At the DFT (LDA) level, the (110) surface of CoNiSi2 (Pmm2) (6.6 Å film) (remark: doubtful: it includes the strain energy of another functional's geometry) shows a surface energy of 1.67 J/m².
According to HSE06@PBE, a (110)-oriented magnesium tantalate surface (Pmn2₁, orthorhombic) (film thickness 8.9 Å) has a computed smallest direct gap of 4.954 eV. In experiments on bulk MgTa2O6 (P42/mnm), the band gap is 4.28 eV (absorption edge in optical transmission).
At the DFT (PBE) level, CoAgAs₄ (R3̄m, rhombohedral) shows a lattice constant a of 4.217 Å, a lattice constant c of 21.78 Å, a density of 6.928 g/cm³, a mean distance to the nearest neighbour of 2.522 Å and a shortest distance between two atoms of 2.440 Å.
According to DFT (PBEsol), a (112̄0)-oriented MgFeO₂ surface (R3̄m, rhombohedral) (film thickness 8.9 Å) has a work function of 3.18 eV.
At the DFT (r2SCAN) level, the neutral lanthanum vacancy in KLaC₄ (C2, monoclinic) (24-site supercell) shows a net spin moment of the cell of 0.999 μB and a largest spin moment on one atom of 0.094 μB.
At the DFT (PBE) level, Ga₄PN₃ (P4̄3m, cubic) shows an energy of mixing from GaN and GaP in the F-43m structure of 199.0 meV/atom.
At the hybrid DFT (HSE06) level, a sheet of Pt2TeSSe2 (remark: doubtful) shows an electron affinity of 4.08 eV.
According to WC, a (110)-oriented CsKSnCl₆ surface (F4̄3m, cubic) (film thickness 3.7 Å) (remark: doubtful: it includes the strain energy of another functional's geometry) has a surface energy of 0.10 J/m².